DFT results

compound & symmetry & system & method & result & measured \\
\hline
Zn5PbS6 & #156 & - & LDA (VWN) & orientationally averaged effective hole mass (harmonic average) 0.525 m0 & - \\
rock-salt EuS & Fm-3m & +1.6% uniaxial strain along [111], other dimensions held & TPSS & average v_F 1.384 10⁵ m/s; max. atomic spin moment m_s 6.409 μB & - \\
BC8 silicon & - & - & GFN1-xTB (tight binding) & average volume per atom 20.2 Å3/atom & volume = 18.26 Å³/atom (diffraction) \\
Sn3SSe5 & - & 2D form, biaxial strain ε_∥ = +1% & revPBE & orientationally averaged effective hole mass (harmonic average) 0.393 m0 & - \\